{"formula": "MgTi4C2S", "sg": "R-3m, rhombohedral", "xc": "r²SCAN", "formation energy from the elements [eV per atom]": -0.99}
{"formula": "Li3YF6", "sg": "R3", "case": "no spin", "xc": "r²SCAN", "formation energy from the elements [eV per atom]": -3.61}
{"formula": "ThTc2Ge2", "sg": "I4/mmm, tetragonal", "xc": "r²SCAN", "formation energy from the elements [eV per atom]": -0.48}
{"formula": "AgTcO3", "sg": "Pm-3m, cubic", "xc": "r²SCAN", "formation energy from the elements [eV per atom]": -1.09}
{"formula": "PtTeSe", "sg": "P-3m1, trigonal", "xc": "r2SCAN+D4", "formation energy from the elements [eV per atom]": -0.41}
{"formula": "LuCu4Ag", "sg": "F-43m, cubic", "xc": "r²SCAN", "formation energy from the elements [eV per atom]": -0.23}
{"formula": "Rb2ZrSF4", "sg": "Immm, orthorhombic", "xc": "r2SCAN+rVV10", "formation energy from the elements [eV per atom]": -3.20}
{"formula": "ScBeSi", "sg": "P4/nmm, tetragonal", "xc": "r²SCAN", "formation energy from the elements [eV per atom]": -0.52}
{"formula": "YRhB4", "sg": "Cmmm, orthorhombic", "xc": "r²SCAN", "formation energy from the elements [eV per atom]": -0.67}
{"formula": "Rb2Sr(TeO3)2", "sg": "P-3", "xc": "r²SCAN", "formation energy from the elements [eV per atom]": -1.81}
{"formula": "Ba2AuCdPb6", "sg": "Amm2", "xc": "r²SCAN", "formation energy from the elements [eV per atom]": -0.42}
{"formula": "Cs2SnAs2", "sg": "Ibam, orthorhombic", "xc": "r2SCAN+rVV10", "formation energy from the elements [eV per atom]": -0.60}
{"formula": "MgTi2CN2", "sg": "P63/mmc", "xc": "r²SCAN", "formation energy from the elements [eV per atom]": -1.29}
{"formula": "Cs2MoO4", "sg": "Pnma", "xc": "r²SCAN", "formation energy from the elements [eV per atom]": -2.26, "expt.": "formation enthalpy = -1510 kJ/mol (298 K, thermochemical tables)"}
{"formula": "ThPo", "sg": "P-6m2, hexagonal", "xc": "GGA-PBEsol", "formation energy from the elements [eV per atom]": -0.71}
{"formula": "Ti2O3(C2O4)", "sg": "C2/m, monoclinic", "xc": "r2SCAN+D4", "formation energy from the elements [eV per atom]": -2.23}
{"formula": "SrGa2SbH2", "sg": "Cm, monoclinic", "xc": "r²SCAN", "formation energy from the elements [eV per atom]": -0.44}
{"formula": "HfP", "sg": "P6_3/mmc, hexagonal", "xc": "r²SCAN", "formation energy from the elements [eV per atom]": -1.35}
{"formula": "ZnBr3Cl", "sg": "Pmma, orthorhombic", "xc": "r2SCAN+rVV10", "formation energy from the elements [eV per atom]": -0.70}
{"formula": "RbKO2", "sg": "P-62m, hexagonal", "xc": "HSE", "formation energy from the elements [eV per atom]": -0.97}
{"formula": "V2Ru", "sg": "I4/mmm, tetragonal", "xc": "r²SCAN", "formation energy from the elements [eV per atom]": -0.38}
{"formula": "KF3", "sg": "P4/mbm", "xc": "r2SCAN+rVV10", "formation energy from the elements [eV per atom]": -1.59}
{"formula": "Sc2Se3", "sg": "R3m, rhombohedral", "xc": "r²SCAN", "formation energy from the elements [eV per atom]": -1.90}
{"formula": "NbFeIr2", "sg": "P4/mmm, tetragonal", "xc": "r²SCAN", "formation energy from the elements [eV per atom]": -0.39}
{"formula": "SrC4O4", "sg": "C2/c, monoclinic", "xc": "r²SCAN", "formation energy from the elements [eV per atom]": -1.24}
{"formula": "Ca2Tl9N", "sg": "P-3m1", "xc": "r2SCAN+rVV10", "formation energy from the elements [eV per atom]": -0.27}
{"formula": "Li2Mg5Ge2Te8", "sg": "P-3m1, trigonal", "xc": "r2SCAN+rVV10", "formation energy from the elements [eV per atom]": -0.77}
{"formula": "GaAlO3", "sg": "R3m", "xc": "HSE", "formation energy from the elements [eV per atom]": -2.50}
{"formula": "LaIr2Ge7", "sg": "Cmmm, orthorhombic", "xc": "r²SCAN", "formation energy from the elements [eV per atom]": -0.36}
{"formula": "Na2Ti2O4(OH)2·H2O", "sg": "P2, monoclinic", "xc": "r2SCAN+rVV10", "formation energy from the elements [eV per atom]": -2.16}
{"formula": "RbKO", "sg": "F-43m, cubic", "xc": "r2SCAN+rVV10", "formation energy from the elements [eV per atom]": -1.16}
{"formula": "BaBr2O4", "sg": "C2/m, monoclinic", "xc": "r²SCAN", "formation energy from the elements [eV per atom]": -0.83}